## CuSnAsTe in R3m, rhombohedral
PET-MAD-S 1.6 (machine-learned potential) results
lowest Γ-point phonon frequency excluding acoustic modes (imaginary reported as negative): 38.18 cm-1

## Sr2TiGeO6 in Fm-3m, cubic
PBEsol results
calculated E_g (direct): 2.825 eV

## PtSeTe in P-3m1, trigonal
r2SCAN+D3(BJ) results
calculated bandgap: 0.00 eV

## ordered KGaSTe0.5Se0.5 in Pm, monoclinic
PBEsol+D3(BJ) results
remark: doubtful: it includes the strain energy of another functional's geometry
heat of formation: -0.72 eV per atom

## TaAu in Cmme
WC results
lowest Γ-point phonon frequency excluding acoustic modes (imaginary reported as negative): 58.92 cm-1

## Be3ZnSe4 in P-43m, cubic, +1.5% biaxial strain in the (110) plane
PBEsol+D3 results
calculated E_g (direct): 2.698 eV

## InGaAl2N3Sb in Pm, monoclinic
HSE06 results
heat of formation: -0.36 eV per atom

## CsIF6 in R-3, rhombohedral, -1% biaxial strain in the (10-10) plane
evGW0@r2SCAN results
calculated E_g (direct): 7.356 eV

## CsCu3SSe in P3m1, trigonal
PET-OMAD-S (machine-learned potential) results
heat of formation: -0.44 eV per atom

## Ti2MoAl in P4/mmm, tetragonal
PET-OMat-S (machine-learned potential) results
heat of formation: -0.34 eV per atom

## YAg in Cmcm, orthorhombic
HSE06 results
compression modulus: 61 GPa
expt.: YAg (Pm-3m): bulk modulus 70.1 GPa (single crystal, from measured single-crystal elastic constants)

## Ag4Zr2Se3S3 in Cm
r2SCAN results
conduction-band effective mass: 1.14 m_0